{"compound": "Ir₃Te₂Se₄", "space_group": "C2/m, No. 12", "method": "r2SCAN meta-GGA", "volume per atom [Å³/atom]": 21}
{"compound": "SbP₂O₆", "space_group": "Cmcm, No. 63", "method": "r2SCAN meta-GGA", "volume per atom [Å³/atom]": 14}
{"compound": "ScCoSi₂", "space_group": "Immm, No. 71", "method": "r2SCAN meta-GGA", "volume per atom [Å³/atom]": 15}
{"compound": "Ca5GeSe6", "space_group": "C2/m", "method": "r2SCAN+rVV10", "volume per atom [Å³/atom]": 25}
{"compound": "SrMg₃Zn₂", "space_group": "C2/m, No. 12", "method": "r2SCAN meta-GGA", "volume per atom [Å³/atom]": 24}
{"compound": "Sc5Ni2", "space_group": "Ibam", "method": "r2SCAN meta-GGA", "volume per atom [Å³/atom]": 19}
{"compound": "LaCoGa₂", "space_group": "Cmmm, No. 65", "method": "r2SCAN meta-GGA", "volume per atom [Å³/atom]": 20}
{"compound": "BaMg₂Sb₂", "space_group": "Pnma, No. 62", "method": "r2SCAN+rVV10", "volume per atom [Å³/atom]": 31, "experiment": "BaMg2Sb2 (P-3m1): volume 31.92 Å³/atom (diffraction)"}
{"compound": "Mg₅CuZn", "space_group": "P4/mmm, No. 123", "method": "r2SCAN meta-GGA", "volume per atom [Å³/atom]": 20}
{"compound": "NaBe₂In₃F₈", "space_group": "P-3m1, No. 164", "method": "r2SCAN meta-GGA", "volume per atom [Å³/atom]": 15}
{"compound": "MnC6N2H4Br2", "space_group": "P21", "method": "r2SCAN+rVV10", "volume per atom [Å³/atom]": 15, "experiment": "volume 15.32 Å³/atom (298 K, diffraction)"}
{"compound": "Sr₉Co₂Mn₅O₂₁", "space_group": "C2/c, No. 15", "method": "r2SCAN+U", "volume per atom [Å³/atom]": 13}
{"compound": "Zr₆In₅Al", "space_group": "Immm, No. 71", "method": "r2SCAN meta-GGA", "volume per atom [Å³/atom]": 21}
{"compound": "KBiVBr6", "space_group": "P-31c", "method": "r2SCAN+U+rVV10", "volume per atom [Å³/atom]": 34}
{"compound": "Ni₆As", "space_group": "P4/mmm, No. 123", "method": "r2SCAN meta-GGA", "volume per atom [Å³/atom]": 12}
{"compound": "AmTiO₃Cl", "space_group": "C2/m, No. 12", "method": "r2SCAN meta-GGA", "volume per atom [Å³/atom]": 16}
{"compound": "HfZrRh2Cu2In2", "space_group": "P-4m2", "method": "r2SCAN meta-GGA", "volume per atom [Å³/atom]": 17}
{"compound": "Pb₅Bi₂Te₈", "space_group": "P-3m1, No. 164", "method": "r2SCAN+rVV10", "volume per atom [Å³/atom]": 34}
{"compound": "BaPt₂Zn₉", "space_group": "I4₁/amd, No. 141", "method": "r2SCAN meta-GGA", "volume per atom [Å³/atom]": 17}
{"compound": "ErHg", "space_group": "Pm-3m, No. 221", "method": "r2SCAN meta-GGA", "volume per atom [Å³/atom]": 24, "experiment": "volume 24.21 Å³/atom (diffraction)"}
{"compound": "Ti₅Ge₃N", "space_group": "P6₃/mcm, No. 193", "method": "r2SCAN meta-GGA", "volume per atom [Å³/atom]": 14}
{"compound": "Tl₂AgCrCl₆", "space_group": "C2/m, No. 12", "method": "r2SCAN+U+rVV10", "volume per atom [Å³/atom]": 25}
{"compound": "Zr6Tl2H", "space_group": "Fm-3m", "method": "r2SCAN meta-GGA", "volume per atom [Å³/atom]": 20}
{"compound": "Ca₂Zn₃", "space_group": "Immm, No. 71", "method": "r2SCAN meta-GGA", "volume per atom [Å³/atom]": 22}
{"compound": "K₂MoBr₄F₂", "space_group": "Fmmm, No. 69", "method": "r2SCAN+U+rVV10", "volume per atom [Å³/atom]": 26}
{"compound": "Ba2Pt7In12", "space_group": "P-6", "method": "r2SCAN meta-GGA", "volume per atom [Å³/atom]": 22}
{"compound": "SrSmCuSe2S", "space_group": "Cmcm", "method": "r2SCAN meta-GGA", "volume per atom [Å³/atom]": 24}
{"compound": "Li3CuSe2", "space_group": "Ibam", "method": "r2SCAN meta-GGA", "volume per atom [Å³/atom]": 19}
{"compound": "YTi₂Rh₃", "space_group": "P4/mmm, No. 123", "method": "r2SCAN meta-GGA", "volume per atom [Å³/atom]": 16}
{"compound": "Ni4Cu3Sn", "space_group": "Pmma", "method": "r2SCAN meta-GGA", "volume per atom [Å³/atom]": 12}
{"compound": "Rb₂ReO₂F₄", "space_group": "C2/m, No. 12", "method": "r2SCAN meta-GGA", "volume per atom [Å³/atom]": 17}
{"compound": "C₁₃H₉ClO₄", "space_group": "P2₁, No. 4", "method": "r2SCAN+rVV10", "volume per atom [Å³/atom]": 10}